DFT results

compound  space group  case  method  mean atomic volume [Å³/atom]  measured
Sc4InN5  R-3m  -  PET-OMAD-S (machine-learned potential)  11.4  -
chalcopyrite GaCuSe₂  -  -  DFT (PBEsol)  21.5  volume = 21.76 Å³/atom (293 K, diffraction)
tetragonal magnesium chloride (MgCl₂)  P4₂/mnm, no. 136  -  DFT (PBE)  22.5  MgCl2 (P-3m1): volume = 22.68 Å³/atom (diffraction)
monoclinic magnesium tin zinc selenide (Mg₆SnZnSe₈)  C2/m, no. 12  -  DFT (PBE)  21.6  -
trigonal ZrTaS₃Te  P3m1, no. 156  at p = 0.5 GPa  PBE+D3(BJ)  21.6  -
orthorhombic hafnium niobium tungsten nitride (Hf₃Nb₂WN₆)  Cmmm, no. 65  at p = 10 GPa  DFT (PBEsol)  10.5  -
beta-quartz GeO₂  -  -  PBE+D3(BJ)  16.6  GeO2 (P42/mnm): volume = 9.26 Å³/atom (diffraction)
monoclinic GeSi₅N₈  Pm, no. 6  +1% biaxial strain parallel to (010)  DFT (PBEsol)  10.9  -
cubic yttrium aluminum sulfide (YAlS₃)  Pm3̄m, no. 221  at p = 2.5 GPa  SevenNet-l3i5 (machine-learned potential)  19.2  -
Be2YNbSi2  P-3m1  -1% biaxial strain in the (0001) plane  MACE-MPA-0 (machine-learned potential)  14.7  -
orthorhombic sodium cobalt zirconium fluoride (NaCoZrF₇)  Cmcm, no. 63  -  PBE+U  14.1  -
monoclinic cobalt nickel silicide (Co₂Ni₃Si₁₀)  C2/m, no. 12  -2% biaxial strain parallel to (001)  DFT (PBE)  12.8  -
NaCl-type CaTe  -  +2% uniaxial strain parallel to [001]  PET-MAD-S 1.6 (machine-learned potential)  33.0  unstrained CaTe (Fm-3m): volume = 31.93 Å³/atom (diffraction)
rhombohedral InB₄As₅  R3m, no. 160  -  GFN1-xTB (tight binding)  14.9  -
HfSiO4  F-43m  -  DFT (PBE)  23.4  HfSiO4 (I41/amd): volume = 10.73 Å³/atom (diffraction)
rhombohedral Bi₂Ni₂S₃Se₃  R3, no. 146  -  optB88-vdW  23.2  -
rock-salt YS  -  at p = 0.5 GPa  PET-OMat-S (machine-learned potential)  21.0  YS (Fm-3m) at ambient pressure: volume = 20.65 Å³/atom (diffraction)
L12 Co₃Ta  -  -  DFT (PBE)  12.1  volume = 12.36 Å³/atom (diffraction)
bcc K  -  at p = 1 GPa  PET-MAD-S 1.6 (machine-learned potential)  60.8  K (Im-3m) at ambient pressure: volume = 72.23 Å³/atom (78 K, diffraction)
orthorhombic hafnium zirconium oxide (HfZr₃O₈)  Amm2, no. 38  -  DFT (PBE)  11.4  -
spinel Ni₂GeO₄  -  -0.75% biaxial strain parallel to (001)  DFT (PBEsol)  9.8  -
NaYBi6  P4/mmm  -  DFT (LDA)  28.5  -
Fe3Ni4  C2/m  -1% biaxial strain in the (100) plane  PET-OMat-S (machine-learned potential)  11.1  -
rutile ZnF2  P42/mnm  at 2.5 GPa  DFT (PBEsol)  11.3  ZnF2 (P42/mnm) at ambient pressure: volume = 11.56 Å³/atom (293 K, diffraction)
orthorhombic NbMoCN  Pmm2, no. 25  -  SCAN  10.7  -
MgZn5O6  Cm  -  MACE-MPA-0 (machine-learned potential)  12.4  -
rhombohedral lithium gallium sulfide (LiGaS₂)  R3m, no. 160  -  MACE-MPA-0 (machine-learned potential)  18.1  LiGaS2 (Pna21): volume = 19.90 Å³/atom (diffraction)
tetragonal cadmium sodium oxide (CdNaO₂)  P4/mmm, no. 123  -  DFT (PBE)  12.9  -
ceria (CeO2)  Fm-3m  -  DFT (PBEsol)  13.2  volume = 13.19 Å³/atom (295 K, diffraction)
cubic Fe  Im3̄m, no. 229  relaxed from bcc  MACE-MPA-0 (machine-learned potential)  11.9  volume = 11.64 Å³/atom (10 K, diffraction)
hexagonal tin telluride (SnTe)  P6₃/mmc, no. 194  starting model isostructural with NiAs  DFT (r2SCAN)  33.0  SnTe (Fm-3m): volume = 31.45 Å³/atom (diffraction)
rhombohedral sodium tantalum niobium oxide (Na₂TaNbO₆)  R3, no. 146  +3% biaxial strain parallel to (0001)  DFT (r2SCAN)  12.4  -